Q: What does PBEsol give for Ni in Fm-3m?
A: The B0 is 236 GPa.
Measurements on Ni (Fm-3m) find a bulk modulus of 186 GPa (300 K).

Q: What does GFN1-xTB (tight binding) give for InGa₂P₃ in P3m1?
A: The B0 is 71 GPa.

Task: estimate the PBEsol+D3 result for ordered Ga₀.₅Al₀.₅Sb in P3m1.
Answer: B0 55 GPa

Task: estimate the LDA result for SnGeBi₂Te₅ in R3m.
Answer: B0 37 GPa

Task: estimate the r²SCAN result for TiP in Fm-3m.
Answer: B0 143 GPa

Task: estimate the MACE-MPA-0 (machine-learned potential) result for ordered Sn₀.₅Si₀.₅C in P3m1.
Answer: B0 154 GPa

Q: What does LDA give for tungstenite (WS₂) in P6₃/mmc?
A: The B0 is 75 GPa.
In experiments on WS2 (P63/mmc), the bulk modulus is 61 GPa.

Q: What does PET-OMat-S (machine-learned potential) give for PbCdSSe in P4/mmm?
A: The B0 is 54 GPa.

Task: estimate the PET-OMat-S (machine-learned potential) result for NbRuNiSi2 in I-4m2.
Answer: B0 189 GPa

Task: estimate the PET-MAD-S 1.6 (machine-learned potential) result for ordered Sn₀.₅Ge₀.₅S in P4/mmm.
Answer: B0 56 GPa

Task: estimate the PET-OMAD-S+D3(BJ) (machine-learned potential) result for CsKTe in F-43m (fixed CsKSe cell).
Answer: B0 29 GPa

Task: estimate the r²SCAN result for ordered Nb₀.₅Ta₀.₅C in P4/mmm.
Answer: B0 325 GPa

Task: estimate the LDA result for HfO₂ in P4₂/nmc.
Answer: B0 227 GPa
In experiments on HfO2 (PbCl2 type, Pnma), the bulk modulus is 340 GPa.

Q: What does PBE give for K2NaCrF6 in Fm-3m?
A: The B0 is 44 GPa.

Task: estimate the PET-MAD-S 1.6 (machine-learned potential) result for ordered MgS₀.₅Te₀.₅ in P3m1.
Answer: B0 44 GPa

Q: What does MACE-MPA-0 (machine-learned potential) give for AgPtCu₆ in P-6m2?
A: The B0 is 137 GPa.

Task: estimate the LDA result for TlGa₂P₃ in I-4m2.
Answer: B0 78 GPa

Task: estimate the PBEsol result for cubic CsMnF₃.
Answer: B0 70 GPa

Task: estimate the MACE-MPA-0 (machine-learned potential) result for BAs in Fm-3m.
Answer: B0 147 GPa
When BAs (zinc blende, F-43m) is measured, the bulk modulus is 148 GPa.

Task: estimate the MACE-MPA-0 (machine-learned potential) result for PtCuIn in F-43m.
Answer: B0 104 GPa

Q: What does PET-OMat-S (machine-learned potential) give for CoRuAl₂ in P4/mmm?
A: The B0 is 180 GPa.

Task: estimate the PBE+D3 result for InP in R-3m.
Answer: B0 56 GPa
Experimentally, InP (F-43m) has a bulk modulus of 71 GPa (from measured elastic constants).

Task: estimate the PBE result for ordered Cd₀.₅Zn₀.₅Se in R3m.
Answer: B0 49 GPa

Task: estimate the LDA result for 4H-SnS₂ in P6₃mc.
Answer: B0 44 GPa
Experiment gives SnS2 (berndtite, P-3m1) a bulk modulus of 29 GPa (single crystal, linear P-V fit to 5 GPa, static compression).

Q: What does LDA give for In2GaP3 in Imm2 (on the lattice of In2GaAs3)?
A: The B0 is 44 GPa.

Q: What does PBE give for cubic RbPbI₃ in Pm-3m?
A: The B0 is 15 GPa.

Q: What does SevenNet-0 (machine-learned potential) give for CoSb₃ in Im-3?
A: The B0 is 82 GPa.
In experiments on it, the bulk modulus is 84 GPa (skutterudite).

Task: estimate the PET-OMAD-S (machine-learned potential) result for MgZn₃S₂Te₂ in P3m1.
Answer: B0 55 GPa

Task: estimate the r²SCAN result for Ni₇Ru in Fm-3m (remark: doubtful).
Answer: B0 220 GPa

Task: estimate the MACE-MPA-0 (machine-learned potential) result for Rb₂PbO₂ in P2₁2₁2₁.
Answer: B0 14 GPa

Task: estimate the PET-OMat-S (machine-learned potential) result for FePtGeSi in P2₁.
Answer: B0 133 GPa

Q: What does SevenNet-l3i5 (machine-learned potential) give for VIr3 in Pm-3m?
A: The B0 is 319 GPa.